Computed values

formula & space group & functional & remark & result & observed \\
\hline
Ca2MnGaO5 & Ima2 & r2SCAN meta-GGA & the magnetic order is undecided & largest atomic magnetic moment 3.29 μ_B; magnetisation μ_0M 0.42 T; unsigned degree of spin polarisation at E_F 100 %; energy of the lowest non-ferromagnetic order relative to the ferromagnetic state 9 meV per magnetic atom & - \\
Fe2 Mn1 Si1 & Fm-3m, no. 225 & OFR2 & - & largest atomic magnetic moment 2.43 μ_B; magnetisation μ_0M 0.00 T; unsigned degree of spin polarisation at E_F 0.00 %; energy of the lowest non-ferromagnetic order relative to the ferromagnetic state -17 meV per magnetic atom & saturation moment per atom = 0.4625 μB (2 K, spontaneous magnetization) \\
B3 Cr1 V1 & Cmcm, no. 63 & r2SCAN meta-GGA & - & largest atomic magnetic moment 1.67 μ_B; magnetisation μ_0M 0.00 T; unsigned degree of spin polarisation at E_F 0.00 %; energy of the lowest non-ferromagnetic order relative to the ferromagnetic state -19 meV per magnetic atom & - \\
Lu2 Ni2 O7 & C2/m, no. 12 & r2SCAN+U & - & largest atomic magnetic moment 1.70 μ_B; magnetisation μ_0M 0.00 T; energy of the lowest non-ferromagnetic order relative to the ferromagnetic state -15 meV per magnetic atom & - \\
Mo4 O11 & R-3m, no. 166 & r2SCAN+rVV10 & the magnetic order is undecided & largest atomic magnetic moment 0.16 μ_B; magnetisation μ_0M 0.03 T; unsigned degree of spin polarisation at E_F 5 %; energy of the lowest non-ferromagnetic order relative to the ferromagnetic state 2 meV per magnetic atom & - \\
Na3 O12 S3 V1 & R-3, no. 148 & r2SCAN meta-GGA & the magnetic order is undecided & largest atomic magnetic moment 1.55 μ_B; magnetisation μ_0M 0.10 T; energy of the lowest non-ferromagnetic order relative to the ferromagnetic state 0.0 meV per magnetic atom & - \\
Co2Ni5Ga4Sb4 & C2/m & r2SCAN+rVV10 & - & largest atomic magnetic moment 0.72 μ_B; magnetisation μ_0M 0.00 T; unsigned degree of spin polarisation at E_F 0.00 %; energy of the lowest non-ferromagnetic order relative to the ferromagnetic state -10 meV per magnetic atom & - \\
Ni25 Pr4 & R-3m, no. 166 & r2SCAN meta-GGA & 4f moments left out & largest atomic magnetic moment 0.69 μ_B; magnetisation μ_0M 0.33 T; unsigned degree of spin polarisation at E_F 60 %; energy of the lowest non-ferromagnetic order relative to the ferromagnetic state 8 meV per magnetic atom & - \\
Co1 Cu1 La2 O6 & P2_1/c, no. 14 & r2SCAN meta-GGA & - & largest atomic magnetic moment 2.51 μ_B; magnetisation μ_0M 0.00 T; energy of the lowest non-ferromagnetic order relative to the ferromagnetic state 17 meV per magnetic atom & - \\
Ba2 Fe2 O5 & Imma, no. 74 & r2SCAN+U & - & largest atomic magnetic moment 3.96 μ_B; magnetisation μ_0M 0.00 T; energy of the lowest non-ferromagnetic order relative to the ferromagnetic state -268 meV per magnetic atom & BaFeO2.5 (monoclinic vacancy-ordered perovskite, P21/c): ordered moment = 4.2 μB (for Fe, 300 K, neutron powder diffraction) \\
Ba5 Ir2 O12 & R-3m, no. 166 & r2SCAN meta-GGA & - & largest atomic magnetic moment 0.72 μ_B; magnetisation μ_0M 0.00 T; energy of the lowest non-ferromagnetic order relative to the ferromagnetic state -8 meV per magnetic atom & - \\
BaIrO3 & Pnma & r2SCAN meta-GGA & - & largest atomic magnetic moment 0.17 μ_B; magnetisation μ_0M 0.06 T; unsigned degree of spin polarisation at E_F 48 % & BaIrO3 (9R, C2/m): saturation moment per atom = 0.006 μB (single crystal, weak ferromagnetism, approximate, below Tc) \\
B2 Ba1 Mn1 O6 & R-3, no. 148 & r2SCAN+rVV10 & - & largest atomic magnetic moment 2.52 μ_B; magnetisation μ_0M 0.00 T; energy of the lowest non-ferromagnetic order relative to the ferromagnetic state -1 meV per magnetic atom & - \\
O12 Pt2 Ru3 Zn1 & Cmmm, no. 65 & r2SCAN meta-GGA & - & largest atomic magnetic moment 1.29 μ_B; magnetisation μ_0M 0.12 T; unsigned degree of spin polarisation at E_F 78 % & - \\
Ba1 Dy4 La4 Ru6 & P4/mmm, no. 123 & r2SCAN meta-GGA & 4f moments left out; the magnetic order is undecided & largest atomic magnetic moment 0.20 μ_B; magnetisation μ_0M 0.00 T; unsigned degree of spin polarisation at E_F 0.00 %; energy of the lowest non-ferromagnetic order relative to the ferromagnetic state 0.0 meV per magnetic atom & - \\
Ni7RhAs7Se8S & P1 & r2SCAN meta-GGA & - & largest atomic magnetic moment 0.83 μ_B; magnetisation μ_0M 0.00 T; unsigned degree of spin polarisation at E_F 0.00 %; energy of the lowest non-ferromagnetic order relative to the ferromagnetic state -16 meV per magnetic atom & - \\